Within DFT-r2SCAN, MgZn₂HgSe₄ (magnesium zinc mercury selenide) in I-4 is found to have a cell volume per atom of 25.1 Å^3/atom.
TaPt3 in Pm-3m was studied in DFT-HSE06, where its cell volume per atom equals 15.5 Å^3/atom. In experiments on TaPt3 (Pmmn), the volume is 15.39 Å³/atom (diffraction).
Within EAM (force field), intermetallic MgPd₃ in Pmmn (at 12 gigapascals) is found to have a cell volume per atom of 15.0 Å^3/atom.
Ga4SnSe8 in R3m was studied in PET-MAD-S 1.6 (machine-learned potential), where its cell volume per atom equals 23.6 Å^3/atom.
Zr₃TiO₈ (zirconium titanium oxide) in P-43m (at 2.5 gigapascals) was studied in r²SCAN+rVV10, where its cell volume per atom equals 10.7 Å^3/atom.
Au5In in P2/m was studied in PET-OMat-S (machine-learned potential) (remark: doubtful), where its cell volume per atom equals 18.6 Å^3/atom.
Within r²SCAN+D4, C₁₂H₁₀Se₂ in P2₁/c is found to have a cell volume per atom of 11.7 Å^3/atom.
Within DFT (LDA), BaSrTe₂ (barium strontium telluride) in P4/mmm is found to have a cell volume per atom of 38.0 Å^3/atom.
YScZnIn in P-43m was studied in PET-MAD-S 1.6 (machine-learned potential), where its cell volume per atom equals 22.5 Å^3/atom.
Within PET-OMat-S (machine-learned potential), intermetallic Co₂CuAl in P4/mmm is found to have a cell volume per atom of 11.6 Å^3/atom.
Within DFT-r2SCAN, intermetallic BaPdGa₆ in P4/mmm ((001)-plane biaxial strain: +2%) is found to have a cell volume per atom of 20.7 Å^3/atom.
PbSnO₃ (lead metastannate) in I4/mcm was studied in DFT-r2SCAN, where its cell volume per atom equals 13.5 Å^3/atom. Experimentally, PbSnO3 (Fd-3m) has a volume of 15.39 Å³/atom (diffraction).
Within rVV10, C3H6CrN2O6 in P21/m is found to have a cell volume per atom of 10.2 Å^3/atom.
Within TM, TiSi₃O₈ in Cmmm is found to have a cell volume per atom of 8.5 Å^3/atom.
Within MACE-MPA-0 (machine-learned potential), Al₂Hf₂O₇ (aluminum hafnium oxide) in C2/m is found to have a cell volume per atom of 12.7 Å^3/atom.
Cu₂CdGeS₄ (copper cadmium germanium sulfide) in Fmm2 was studied in DFT-PBEsol, where its cell volume per atom equals 19.4 Å^3/atom. In experiments on Cu2CdGeS4 (Pmn21), the volume is 19.85 Å³/atom (diffraction).